DFT results

r²SCAN predicts that Tl$_{2}$TiF$_{6}$ [#164] has a computed bandgap of 4.12 eV.
r²SCAN predicts that SrAl$_{12}$O$_{19}$ [#186] has a highest polar longitudinal optical phonon frequency of 914 cm-1.
r²SCAN predicts that CaSiTeO$_{6}$ [#149] has a frequency of the strongest Raman-active phonon of 744 cm-1, a percent area of the most intense Raman band of 67, a scattering efficiency of the most intense Raman band of 310 ×10⁻⁹ per cm per sr, a total Raman efficiency S$_{tot}$ of 460 ×10⁻⁹ per cm per sr and a directionally averaged high-frequency permittivity of 3.22.
r²SCAN predicts that AlO(OH) [#31] has a vibrational Helmholtz energy A$_{vib}$ at 50 K of 147 meV/atom, a vibrational Helmholtz energy A$_{vib}$ at 100 K of 147 meV/atom, a vibrational Helmholtz energy A$_{vib}$ at 200 K of 145 meV/atom, a vibrational Helmholtz energy A$_{vib}$ at 298 K of 138 meV/atom, a vibrational Helmholtz energy A$_{vib}$ at 600 K of 94 meV/atom and a vibrational Helmholtz energy A$_{vib}$ at 1000 K of -11 meV/atom.
r2SCAN+U predicts that ordered Rb$_{0.5}$Na$_{3.5}$CoO$_{3}$ [#12] has a Rb RMS displacement per axis at 0 K of 0.060 angstrom, a Na RMS displacement per axis at 0 K of 0.066 angstrom, a Co RMS displacement per axis at 0 K of 0.046 angstrom and an O RMS displacement per axis at 0 K of 0.065 angstrom.
r²SCAN predicts that GeRuS [#31] has a total-energy difference E(nonpolar reference) − E(polar) of 408 meV/atom.
r²SCAN predicts that Ca$_{3}$Al$_{3}$SbSi$_{2}$O$_{14}$ [#150] has a Ca-projected ⟨ω$_{ph}$⟩ of 191 cm-1, an Al-projected ⟨ω$_{ph}$⟩ of 464 cm-1, a Sb-projected ⟨ω$_{ph}$⟩ of 249 cm-1, a Si-projected ⟨ω$_{ph}$⟩ of 595 cm-1 and an O-projected ⟨ω$_{ph}$⟩ of 492 cm-1.
r2SCAN+U and HSE06 predicts that Mg3Cr2O8 [C2221] (remark: signs depend on the cell's orientation) has a piezoelectric stress coefficient e$_{14}$ of 0.38 C m⁻², a piezoelectric stress coefficient e$_{25}$ of -0.38 C m⁻² and a piezoelectric stress coefficient e$_{36}$ of -0.35 C m⁻².
As measured, BaGa2GeSe6 (R3) has a thermal conductivity of 0.63 W/(m K) (in the basal plane, 298 K). r2SCAN+rVV10 gives BaGa$_{2}$GeSe$_{6}$ [#1] (at T = 300 K) a lattice thermal conductivity κ$_{L}$ of 0.80 W m-1 K-1, a lattice contribution to thermal conductivity in the isotopically pure limit of 0.82 W m-1 K-1, a κ$_{L}$ at 100 nm grain size of 0.67 W m-1 K-1, a phonon thermal diffusivity of 0.54 mm²/s, an isochoric volumetric heat capacity of 1.48 MJ/(m³ K) and a heat-capacity-weighted anharmonic linewidth (% of frequency) of 2.5.
r²SCAN predicts that SrMoO$_{4}$ [#14] (at T = 300 K) has a median mean free path (MFP) of heat-conducting phonons of 1.6 nm, a median speed of heat-carrying phonons of 1.7 km/s and a median τ of heat-carrying phonons of 0.98 ps.
r2SCAN+U predicts that NaFeO$_{2}$ [#33] has a specific heat capacity at constant volume c$_{V}$ (T = 298 K) of 0.714 J/(g K).
r2SCAN with spin–orbit coupling gives conduction-band electrons in V$_{2}$MoO$_{8}$ [#12] (remark: The undoped crystal's own electrons and holes change the coefficient by 10 μV/K or more up to 10¹⁹ per cm³ at 300 K, up to 10¹⁹ at 600 K and up to 10²⁰ at 900 K, and the second set's often at heavier doping and lower temperature too. Those values hang on the gap, and on giving electrons and holes the same relaxation time. r2SCAN usually makes a gap too narrow. HSE06 gives these bands a gap of 0.82 eV) a S at carrier concentration 1e+18 cm⁻³ and T = 600 K of -106 uV/K, a S at carrier concentration 1e+19 cm⁻³ and T = 600 K of -109 uV/K and a S at carrier concentration 1e+20 cm⁻³ and T = 600 K of -82 uV/K.
r²SCAN predicts that Y$_{2}$Ga$_{6}$Al [#164] has a root-mean-square Fermi velocity of 0.77 ×10⁶ m/s, a logarithmic average phonon frequency ω$_{log}$ of 13 meV, a coupling-weighted RMS phonon energy of 17 meV, a λ⟨ω²⟩ of 120 meV², a phonon energy at 50% of the integrated e-ph coupling strength λ of 14 meV and a highest phonon energy ħω_max of 41 meV.
r²SCAN predicts that YNiSb [F-43m] (at 600 K) has a cubic anharmonicity of the forces at classical thermal amplitudes as a percentage of the harmonic term of 20, a Γ$_{4ph}$ as a percentage of Γ$_{total}$ for heat-carrying phonons of 19 and a percentage contribution of tunneling to thermal conductivity of 3.
r²SCAN predicts that ε-TaN [#189] has a superconducting critical temperature T$_{c}$ at μ* = 0.10 of 0.00 K and a superconducting critical temperature T$_{c}$ at μ* = 0.16 of 0.00 K.
r2SCAN with spin–orbit coupling gives p-type carriers in Rb$_{2}$U$_{2}$O$_{7}$ [#14] a S at carrier concentration 1e+18 cm⁻³ and T = 300 K of 640 uV/K, a S at carrier concentration 1e+19 cm⁻³ and T = 300 K of 442 uV/K, a S at carrier concentration 1e+20 cm⁻³ and T = 300 K of 249 uV/K and a S at carrier concentration 1e+21 cm⁻³ and T = 300 K of 85 uV/K.